Calculated properties

PBEsol+D3(BJ) gives HgZnTe2 (Pmn21) (1 GPa) an average volume per atom of 29.3 Å³/atom. r2SCAN+D3(BJ)-ATM predicts that α-cristobalite GeO2 (P41212) has an average volume per atom of 14.3 Å³/atom. In the lab, GeO2 (P42/mnm) shows a volume of 9.20 Å³/atom (diffraction). r2SCAN+D4 gives MgBaTeSe (Pm) an average volume per atom of 31.0 Å³/atom. HSE06 gives FeMn3Sc2 (R-3m) (remark: doubtful) an average volume per atom of 18.9 Å³/atom. r2SCAN-L gives Zr2N2Te (P63/mmc) an average volume per atom of 16.8 Å³/atom. r2SCAN+SOC predicts that ZrTa2C2Si (I4mm) has an average volume per atom of 14.3 Å³/atom. PET-MAD-S 1.6 (machine-learned potential) gives TaNbMoP3 (Cm) an average volume per atom of 15.3 Å³/atom. PET-MAD-S 1.6 (machine-learned potential) predicts that KCs2Br3 (P-3m1) has an average volume per atom of 44.2 Å³/atom. rVV10 predicts that Mo2SeTe3 (Pm) (+1.5% uniaxial strain parallel to [100]) has an average volume per atom of 25.8 Å³/atom. OFR2 predicts that Ga2AlSb3 (I-4m2) (+3.6% uniaxial strain along [100]) has an average volume per atom of 29.0 Å³/atom. HSE06 gives AlInZnS4 (I-4) an average volume per atom of 23.0 Å³/atom. MS-B86bl gives YTaAs (I4/mmm) (+2.25% biaxial strain in the (001) plane) an average volume per atom of 21.0 Å³/atom. WC predicts that Zn3CdS3Se (Pmm2) has an average volume per atom of 21.2 Å³/atom. HSE06 predicts that Ga5In3P2As6 (R3m) ((0001)-plane biaxial strain: +1.6%) has an average volume per atom of 24.9 Å³/atom. HISS predicts that Au3Fe (I4/mmm) has an average volume per atom of 16.8 Å³/atom. PBEsol gives LuNaPo2 (R-3m) (+2.4% uniaxial strain parallel to [11-20]) an average volume per atom of 32.4 Å³/atom.